Simulation summary

Q: What does GGA-PBEsol give for NaInS2 (space group R-3m)?
A: The volume is 20.7 Å³/atom.
As measured, NaInS2 (R-3m) has a volume of 20.76 Å³/atom (diffraction).

Task: estimate the vdW-DF2 result for hcp lutetium.
Answer: volume 30.0 Å³/atom
As measured, it has a volume of 29.50 Å³/atom (diffraction).

Q: What does r²SCAN give for Hf3Ni2Si3 (space group Cmcm) ((010) plane strained biaxially by +1.6%)?
A: The volume is 15.3 Å³/atom.
Experiment gives unstrained Hf3Ni2Si3 (Cmcm) a volume of 15.35 Å³/atom (diffraction).

Task: estimate the SevenNet-l3i5 (machine-learned potential) result for CaPd2As2 (space group I4/mmm).
Answer: volume 19.5 Å³/atom

Q: What does SevenNet-l3i5 (machine-learned potential) give for ScTaO4 (space group P-1)?
A: The volume is 11.2 Å³/atom.

Task: estimate the PBE+D3(BJ) result for Al4TeSeS2 (space group P3m1) (-0.75% [1-100] uniaxial strain).
Answer: volume 24.1 Å³/atom

Task: estimate the GGA-PBEsol result for AuNi4In3 (space group P-6m2).
Answer: volume 16.3 Å³/atom

Task: estimate the MACE-MPA-0 (machine-learned potential) result for Na2O (sodium oxide) (space group Pnma).
Answer: volume 13.8 Å³/atom
Experimentally, Na2O (Fm-3m) has a volume of 14.25 Å³/atom (diffraction).

Task: estimate the SevenNet-l3i5 (machine-learned potential) result for ZrW2VSi4 (space group Pm).
Answer: volume 14.7 Å³/atom

Q: What does r²SCAN give for Li2PdAl (space group F-43m)?
A: The volume is 14.0 Å³/atom.
As measured, it has a volume of 13.72 Å³/atom (diffraction).

Q: What does PET-OMat-S (machine-learned potential) give for Ba2YCu3O8 (space group P4/mmm) ((100) plane strained biaxially by +1.5%)?
A: The volume is 13.0 Å³/atom.

Task: estimate the GGA-PBEsol result for TaMoW2 (space group F-43m).
Answer: volume 16.0 Å³/atom

Q: What does GFN1-xTB (tight binding) give for 2H-SiGe?
A: The volume is 23.2 Å³/atom.

Q: What does PET-OMAD-S (machine-learned potential) give for TaNO (space group C2/m) (+3% biaxial strain in the (001) plane)?
A: The volume is 14.0 Å³/atom.
Experiment gives unstrained TaNO (C2/m) a volume of 13.51 Å³/atom (diffraction).

Q: What does MACE-MPA-0 (machine-learned potential) give for HfTiSi2O8 (space group I-4m2)?
A: The volume is 10.5 Å³/atom.

Task: estimate the GGA-PBEsol result for rock-salt terbium arsenide ((001) plane strained biaxially by -0.75%).
Answer: volume 23.5 Å³/atom
Experiment gives unstrained TbAs (Fm-3m) a volume of 24.69 Å³/atom (diffraction).